At the r2SCAN meta-GGA level, Cs2ZnF5 [P4/mmm] (+2% biaxial strain in the (001) plane) shows a calculated bandgap of 0.00 eV. At the HLE17 level, ZnAl4As4S [R3m] (+2.4% biaxial strain in the (0001) plane, other dimensions held) shows a calculated bandgap of 1.93 eV. At the HSE06 hybrid DFT level, TaPd$_2$Cu [I4/mmm] shows a volume per atom of 14.5 A^3/atom. At the r2SCAN meta-GGA level, Y$_4$AsBiSb$_2$ [Cmmm] ((001) plane strained biaxially by -2.4%) shows a maximum first-shell Bi–neighbour separation r$_{max}$ of 3.143 Å and a lattice strain Δd/d$_0$ of the (001) planes of 1.685 %. At the SOGGA level, InAlTe$_3$ [P2$_1$/m] shows a hole eff. mass (directional harmonic avg.) of 0.465 m₀, a Voigt–Reuss–Hill shear modulus of 7.42 GPa, a VRH-averaged elastic modulus E of 19.28 GPa, a Poisson's ratio from the Hill-averaged bulk and shear moduli of 0.299 and a longitudinal sound speed in the polycrystalline material of 2.227 km s⁻¹. According to HSE06 hybrid DFT, ordered Cs$_2$PtSTe$_{0.5}$Se$_{0.5}$ [Cm] has an average distance between Se and its 2 nearest neighbours of 2.482 Å and an average distance between Te and its 2 nearest neighbours of 2.613 Å. According to HSE06 hybrid DFT, K$_3$ScCl$_6$ [R-3] (+1.6% axial strain in the [0001] direction) has a calculated bandgap of 5.84 eV. According to r2SCAN meta-GGA, Ga$_2$B$_2$AsSb$_3$ [R3m] (remark: without LO-TO splitting) has a top zone-centre optical mode of 599 cm-1. According to OFR2, B$_3$AlP$_3$As [Amm2] (3 GPa) has a volume per atom of 14.1 A^3/atom. According to HSE06 hybrid DFT, ordered MgS$_{0.2}$Se$_{0.2}$Te$_{0.6}$ [R3m] has a calculated smallest valence-to-conduction band gap at the same k-point of 2.534 eV. At the TM level, HfZr2 [P6/mmm] (-0.5% biaxial strain in the (0001) plane) shows a volume per atom of 22.1 A^3/atom. According to SevenNet-0 (machine-learned potential), Ta$_3$Mo$_2$ [R-3m] has a C$_{44}$ of 33.41 GPa, a Poisson's ratio from the Hill-averaged bulk and shear moduli of 0.429, a longitudinal sound speed in the polycrystalline material of 4.413 km s⁻¹, a polycrystalline shear wave velocity of 1.559 km s⁻¹ and a Debye temperature (elastic) of 204.2 K. According to DFT (PBEsol), ZnAs2 [Pna21] has a frequency of the lowest Γ-point optical mode (negative values denote imaginary frequencies) of 54.07 cm-1. At the HSE03 level, Fr2AgGaF6 [Fm-3m, cubic] ((111) in-plane biaxial strain of +0.75%) shows a frequency of the lowest Γ-point optical mode (negative values denote imaginary frequencies) of 55.46 cm-1. According to DFT-LDA, Ag$_2$SiSe$_2$Te [Cmc2$_1$] has a formation energy from the elements of -0.13 eV/atom. At the DFT (PBEsol) level, WTa$_2$Mo$_6$ [P-31m] shows a frequency of the lowest Γ-point optical mode (negative values denote imaginary frequencies) of 118.7 cm-1, a phonon-limited in-plane resistivity ρ$_{ab}$ at room temperature of 5.434 μΩ cm, a c-axis resistivity due to electron-phonon scattering at room temperature of 4.873 μΩ cm, an e-ph coupling constant of 0.266 and a mean free path l$_e$ of conduction electrons at room temperature of 16.74 nm. According to rVV10, La$_2$SeO$_5$ [Aem2] (remark: without LO-TO splitting) has a top zone-centre optical mode of 751 cm-1. According to r2SCAN meta-GGA, ordered MgSe$_{0.5}$Te$_{0.5}$ [P3m1] ((0001) plane strained biaxially by -1%) has a volume per atom of 29.4 A^3/atom. According to HSE06 hybrid DFT, CuAl2PSe2 [I-4m2] has a calculated bandgap of 2.08 eV. At the HSE06 hybrid DFT level, RhCu [P4/mmm] shows a calculated bandgap of 0.00 eV. According to rev-vdW-DF2, rhombohedral boron nitride has a volume per atom of 8.9 A^3/atom. Experiment gives BN (F-43m) a volume of 5.91 Å³/atom (diffraction). At the r2SCAN meta-GGA level, Mg2SiSn [I4/mmm] shows a density of electronic states g(E) within roughly 0.2 eV on either side of the Fermi level of 0.328 states/eV per atom, an average Fermi velocity of 11.68 10⁵ m/s, a Drude plasma energy ħω_p averaged over directions of 9.085 eV, a free-carrier plasma energy in the ab plane of 9.832 eV, a free-carrier plasma energy in the c direction of 7.369 eV and a ⟨ρλ⟩ (orientational average) of 8.516 10⁻¹⁶ Ω m². According to N12-SX, SrCaAuP [F-43m] has a frequency of the lowest Γ-point optical mode (negative values denote imaginary frequencies) of 83.12 cm-1. According to rev-vdW-DF2, RuRh2Pt [P4/mmm] has a density of electronic states g(E) within roughly 0.2 eV on either side of the Fermi level of 1.040 states/eV per atom and an average Fermi velocity of 4.880 10⁵ m/s.